When WSiAs (space group P4/nmm) is calculated with r2SCAN, the volume is 15.5 Å³ per atom.

When epsilon-indium monoselenide (space group P-6m2) is calculated with PBEsol+D3(BJ), the volume is 28.2 Å³ per atom.

When TiWO5 (space group Amm2) (+1.6% uniaxial strain along [010]) is calculated with BLYP, the volume is 13.7 Å³ per atom.

When Mn2ZrSnO6 (space group R3) is calculated with LDA, the volume is 11.4 Å³ per atom.

We ran PET-OMAD-S+D3(BJ) (machine-learned potential) on wurtzite CuCl (space group P63mc) (+1.6% uniaxial strain along [1-100]) and found that its volume is 17.9 Å³ per atom. In the lab, unstrained CuCl (P63mc) shows a volume of 21.25 Å³/atom (diffraction).

We ran PET-OMAD-S (machine-learned potential) on Ge2BiGa3Se8 (space group C222) and found that its volume is 23.1 Å³ per atom.

We ran r2SCAN on Na4Cd2CS2 (space group P4/mmm) and found that its volume is 20.7 Å³ per atom.

When In3GaS6 (space group R3) is calculated with PBE, the volume is 21.8 Å³ per atom.

We ran revPBE on B2 WMo (space group Pm-3m) (started as P4/mmm) and found that its volume is 16.1 Å³ per atom.

When InAlN2 (space group P3m1) (under 6 GPa) is calculated with PET-OMat-S (machine-learned potential), the volume is 12.8 Å³ per atom.

We ran r2SCAN on Zn2SeTe (space group Pm) ((001) in-plane biaxial strain of -0.75%) and found that its volume is 25.3 Å³ per atom.

When Fe3CoPt3Ni5 (space group Pmm2) is calculated with EAM (force field), the volume is 11.7 Å³ per atom.

When CsCdI2Br (space group Pmmm) (under uniaxial strain of -1.2% in the [010] direction) is calculated with PET-MAD-S 1.6 (machine-learned potential), the volume is 38.7 Å³ per atom.

We ran LDA on Fe2CoNi (space group Pmmm) (+2% biaxial strain in the (001) plane) and found that its volume is 10.3 Å³ per atom.

When ScRuB (space group P-62m) is calculated with PBEsol, the volume is 12.6 Å³ per atom.

We ran rigid-ion Morse (force field) on CaBaZr2O6 (space group P4/mmm) and found that its volume is 14.4 Å³ per atom.

When Ag (space group C2/m) is calculated with rVV10, the volume is 18.1 Å³ per atom. Experiment gives Ag (Fm-3m) a volume of 16.87 Å³/atom (diffraction).

When LiNbO3-type magnesium metastannate is calculated with PET-OMat-S (machine-learned potential), the volume is 11.6 Å³ per atom.

We ran PBE on CsPt2Se3 (space group R-3m) ((0001) in-plane biaxial strain of +1%) and found that its volume is 30.2 Å³ per atom.

We ran PBE on Ti2CN (space group Pmm2) (under uniaxial strain of +0.8% in the [010] direction) and found that its volume is 10.4 Å³ per atom.

When Nb2WMoS8 (space group P3m1) is calculated with PBE+D3(BJ), the volume is 18.0 Å³ per atom.

When In2SeS (space group P-3m1) is calculated with PBEsol+D3(BJ), the volume is 26.3 Å³ per atom.

We ran PBEsol on TaV2HfSi4 (space group Pmmm) (at 4 GPa) and found that its volume is 14.1 Å³ per atom.

When Ge5Sn (space group Imm2) is calculated with LDA, the volume is 24.5 Å³ per atom.